Simulation summary

According to r2SCAN meta-GGA, B2 RhGa [Pm-3m] has a heat of formation of -0.73 eV/atom. In the lab, it shows a formation enthalpy of -146.4 kJ/mol, or -0.7587 eV/atom (powder, high-temperature direct synthesis calorimetry).

At the rVV10 level, Te2AsPSe [C2/m] shows a heat of formation of 0.05 eV/atom.

At the vdW-DF3-opt2 level, LaMo2Si2C [P4/mmm] shows a heat of formation of -0.52 eV/atom.

At the r2SCAN meta-GGA level, InGa3AlP5 [Cm] shows a heat of formation of -0.53 eV/atom.

At the TPSS level, HfTi2C2N [P3m1] (remark: doubtful: it includes the strain energy of another functional's geometry) shows a heat of formation of -1.31 eV/atom.

According to DFT (PBEsol), scheelite-type YVO4 [I4_1/a] has a heat of formation of -3.10 eV/atom.

At the HSE06 hybrid DFT level, RhIn2 [Fm-3m] shows a heat of formation of -0.45 eV/atom.

At the PET-OMAD-S (machine-learned potential) level, TaNb2N3 [P31m] shows a heat of formation of -0.89 eV/atom.

According to r2SCAN meta-GGA, LaScPd2 [P4/mmm] has a heat of formation of -0.82 eV/atom.

According to r2SCAN meta-GGA, H2As2ZrO6 [P-3] (remark: doubtful: it includes the strain energy of another functional's geometry) has a heat of formation of -1.65 eV/atom.

At the AM05 level, CoZn [Pm-3m] shows a heat of formation of -0.03 eV/atom.

At the DFT-LDA level, BaZnIn3 [I4mm] shows a heat of formation of -0.43 eV/atom.

At the PET-OMat-S (machine-learned potential) level, Y2Pt3Si [R-3m] shows a heat of formation of -1.12 eV/atom.

According to WC, NaBaLaI6 [P3] has a heat of formation of -1.77 eV/atom.

According to PET-MAD-S 1.6 (machine-learned potential), ZrTiB4 [Immm] has a heat of formation of -1.05 eV/atom.

At the r2SCAN meta-GGA level, VMo2N3 [R32] shows a heat of formation of -0.78 eV/atom.

At the SevenNet-l3i5 (machine-learned potential) level, CaMg3Rh4N4 [I4/mmm] shows a heat of formation of -0.37 eV/atom.

At the r2SCAN+SOC level, BaTiS3 [Cmmm] shows a heat of formation of -1.90 eV/atom.

At the vdW-DF-cx level, La2PdIrAl4 [Amm2] (remark: doubtful: it includes the strain energy of another functional's geometry) shows a heat of formation of -0.75 eV/atom.

At the MACE-MPA-0 (machine-learned potential) level, CsPd2H [Fd-3m] shows a heat of formation of -0.17 eV/atom.

According to PET-OMat-S (machine-learned potential), VMo2 [P-3m1] has a heat of formation of -0.11 eV/atom.

According to DFT (PBEsol), CaZrSb2 [R3m] has a heat of formation of -0.79 eV/atom.

At the DFT (PBEsol) level, K2LiScI2Br4 [I4/m] shows a heat of formation of -1.73 eV/atom.

At the WC level, K3RbCl4F4 [Amm2] (remark: doubtful: it includes the strain energy of another functional's geometry) shows a heat of formation of -1.98 eV/atom.

According to r2SCAN meta-GGA, LaGaSi [I4_1md] has a heat of formation of -0.81 eV/atom.

At the PET-MAD-S 1.6+D3(BJ) (machine-learned potential) level, AgZnCl3 [Cmc2_1] shows a heat of formation of -1.10 eV/atom.

According to BEEF-vdW, CsAuS [Cmcm] has a heat of formation of -0.87 eV/atom.

According to DFT (PBEsol), InAlAsSb [P2221] has a heat of formation of -0.17 eV/atom.

At the HSE06 hybrid DFT level, Ta5Nb3 [P4/mmm] (remark: doubtful: it includes the strain energy of another functional's geometry) shows a heat of formation of 0.00 eV/atom.

At the HSE06 hybrid DFT level, CoPt3Si8 [Cmmm] shows a heat of formation of -0.48 eV/atom.

According to r2SCAN meta-GGA, Y2Se2Te [Immm] has a heat of formation of -2.04 eV/atom.

According to r2SCAN meta-GGA, Sc2YAl3N6 [P3m1] has a heat of formation of -1.61 eV/atom.